Computed values

formula; space group; case; observed; functional; remark; result
MgZrIrTl; F-43m, no. 216; -; -; HSE06; -; "single-crystal elastic constant C44 83.59 GPa; isotropic Poisson ratio (VRH) 0.370"
Sc3MnPb2; P-3m1, no. 164; -; -; MACE-MPA-0 (machine-learned potential); -; "shear modulus (VRH average) 16.83 GPa; Young's modulus (Voigt–Reuss–Hill average) 46.30 GPa; highest zone-center phonon frequency of the computed cell 192.6 1/cm; isotropic Poisson ratio (VRH) 0.376; polycrystalline longitudinal sound velocity 3.366 km/s; S-wave velocity of the polycrystalline material 1.502 km/s"
Sr3SnS4; Pmm2, no. 25; pressurized to 6 GPa; -; HSE06; -; calculated minimum direct band gap 0.822 eV
Ba2AgAuAs2; P-6m2, no. 187; -; -; r²SCAN+SOC; -; calculated band gap 0.0 eV
ordered In0.2Al0.8As0.2Sb0.8; R3m, no. 160; uniaxial strain ε = +1.5% along [11-20]; -; HSE06; -; calculated band gap 0.5 eV
NbRuMo2; P4/mmm, no. 123; -; -; r²SCAN; -; "basal-plane resistivity scaling figure of merit (ρ_0λ) 7.473 10⁻¹⁶ Ω m²; ρ_0λ along c 6.475 10⁻¹⁶ Ω m²"
NiCuTe; F-43m, no. 216; -; -; r²SCAN+SOC; -; "N(E) within ~0.2 eV of E_F 0.521 states/eV per atom; mean magnitude of the group velocity on the Fermi surface 5.875 10⁵ m/s"
HfSeH2; R3m; -1.5% biaxial strain in the (0001) plane; -; BLYP; -; V/N 12 Å^3/atom
SrCaSSe; R3m; -; -; RPA@r²SCAN; -; enthalpy of formation -2.4 eV per atom
La2Rh4CuNiB2; I4/mmm, no. 139; -; -; r²SCAN; -; N(E) within ~0.2 eV of E_F 0.466 states/eV per atom
YScO4; Cm, no. 8; -; -; r²SCAN+D3(BJ)-ATM; -; "direction-averaged optical dielectric constant 4.193; long-wavelength index of refraction (isotropic average) 2.048"
CuBC4N4; P-43m; -1.5% uniaxial strain along [001]; -; PBEsol; without LO-TO splitting; highest Γ-point phonon frequency 2267 1/cm
InGa3Te2S2; P3m1; -; -; vdW-DF3-opt1; -; bulk modulus B_0 29 GPa
H4PF; P-43m, no. 215; -; -; r²SCAN; doubtful: two programs disagree under PBEsol; static ε_r 39
MoNiAl2; Fm-3m, no. 225; -; -; MACE-MPA-0 (machine-learned potential); -; "shear modulus (VRH average) 59.70 GPa; Young's modulus (Voigt–Reuss–Hill average) 160.2 GPa; single-crystal elastic constant C11 221.5 GPa; single-crystal elastic constant C12 141.7 GPa; single-crystal elastic constant C44 78.20 GPa; isotropic Poisson ratio (VRH) 0.341"
CuHgInS3; P1, no. 1; -; -; r²SCAN; -; calculated band gap 0.0 eV
rock-salt BaSe; -; -; volume = 35.94 Å³/atom (diffraction); PBEsol+SOC; -; V/N 35 Å^3/atom
PdZnF4; I-4, no. 82; -; -; CAM-B3LYP; doubtful: it relaxed to a cell whose proportions differ from the given one's by over 8%; calculated band gap 7.0 eV
BaSr2Tl3S3Cl3; Cm, no. 8; -; -; rVV10; -; calculated band gap 2.5 eV
Al2PN; P-4m2, no. 115; -; -; LDA; -; "N(E) within ~0.4 eV of E_F 0.138 states/eV per atom; E_mix (ref. AlP and AlN, both F-43m) 293.6 meV/atom"
ordered Mg0.25Zn1.75SO; Cm, no. 8; -; -; PBEsol; -; bulk modulus B_0 99 GPa
TiSiC2; P63mc, no. 186; -; -; r²SCAN; -; "single-crystal elastic constant C13 122.5 GPa; single-crystal elastic constant C33 277.3 GPa; single-crystal elastic constant C44 61.19 GPa; isotropic Poisson ratio (VRH) 0.302; polycrystalline longitudinal sound velocity 9.249 km/s; S-wave velocity of the polycrystalline material 4.923 km/s"
CsKS; P4/nmm; -; -; GW (G0W0@PBEsol); -; calculated band gap 3.9 eV
B2Al2NAs2P; P1, no. 1; -; -; SCAN; doubtful: it includes the strain energy of another functional's geometry; E_mix (ref. B2Al2NP3 and B2Al2NAs3, both C2) -8.264 meV/atom
ordered Ba0.5Sr0.25Ca0.25S; P2/m, no. 10; uniaxial strain ε = +1.5% along [100]; -; HSE06; -; "calculated minimum direct band gap 3.139 eV; strain-induced change in total energy 1.342 meV/atom; σ (uniaxial, tension positive) 0.993 GPa"
rutile TiO2; -; -; -; r²SCAN; -; highest zone-center phonon frequency of the computed cell 811.7 1/cm
ordered Hg0.25Zn0.75S0.75Te0.25; P3m1, no. 156; -; -; r²SCAN; -; V/N 23 Å^3/atom
Y2PdAg; Fm-3m, no. 225; -; -; HSE06; -; calculated band gap 0.0 eV
B1 ZnO; -; uniaxial strain ε = -1.5% along [001]; unstrained ZnO (rock salt, Fm-3m): density = 6.91 g/cm³; r²SCAN; -; "ρ_calc 6.923 g/cm³; average nearest-neighbor distance 2.107 Å; shortest O nearest-neighbour distance 2.107 Å; longest O bond length in the first coordination shell 2.152 Å; mean transverse normal strain 0.602 %"
Ta3Al2; P4/mbm, no. 127; -; -; HISS+SOC; -; N(E) within ~0.2 eV of E_F 0.247 states/eV per atom
Ga4NP2Sb; P-4m2, no. 115; -; -; r²SCAN; doubtful: the gap is so narrow that the bands may be crossed or inverted; calculated band gap 0.1 eV
PtNi2Al; I-4m2, no. 119; -; -; r²SCAN; -; "N(E) within ~0.2 eV of E_F 0.959 states/eV per atom; mean magnitude of the group velocity on the Fermi surface 2.581 10⁵ m/s; electron spin polarization in an energy window around E_F -69.87 %; maximum spin magnetic moment on a single atom 0.590 μ_B"